Calculated properties

rock-salt calcium sulfide in Fm-3m, #225 by r2SCAN meta-GGA → volume per atom 23.2 Å3/atom; vs measured: volume = 23.03 Å³/atom (diffraction)
rhombohedral ordered LiNb0.5Ta0.5O3 in R-3, #148 by GW (G0W0 from PBE) → theoretical E_g (direct) 4.187 eV
In6P3As2Sb in P3m1, -1% biaxial strain in the (0001) plane by GFN1-xTB (tight binding) → strain energy 1.630 meV atom⁻¹, mean in-plane normal stress in the tension-positive convention -0.956 GPa
orthorhombic ordered AlP0.75As0.25 in Amm2, #38, uniaxial [010] strain of -1.2% by r2SCAN meta-GGA → volume per atom 21.0 Å3/atom